Calculated properties

NbRhNi in I4mm by DFT (PBEsol) (remark: without LO-TO splitting) -> highest zone-center phonon frequency 236 cm-1
Ti2NbRhAl4 in Pmmm by DFT (PBEsol) (remark: without LO-TO splitting) -> highest zone-center phonon frequency 366 cm-1
wurtzite carborundum, +3.6% shear strain between [11-20] and [1-100] by GFN1-xTB (tight binding) (remark: without LO-TO splitting) -> highest zone-center phonon frequency 713 cm-1; vs experiment: unstrained SiC (3-layer polytype, F-43m): highest zone-centre phonon = 795 cm⁻¹ (Raman)
SbAsBi6 in R3m by PET-OMAD-S (machine-learned potential) (remark: without LO-TO splitting) -> highest zone-center phonon frequency 136 cm-1
ScSi2NbO8 in I-4 by PET-OMat-S+D3(BJ) (machine-learned potential) (remark: without LO-TO splitting) -> highest zone-center phonon frequency 874 cm-1
KAgF6 in R-3m, at 6 GPa by DFT (PBEsol) (remark: without LO-TO splitting) -> highest zone-center phonon frequency 641 cm-1
GaAsSiO in P4/nmm by DFT (PBEsol) (remark: without LO-TO splitting) -> highest zone-center phonon frequency 633 cm-1
Mg3ZnSTe3 in R3m by r2SCAN meta-GGA (remark: without LO-TO splitting) -> highest zone-center phonon frequency 361 cm-1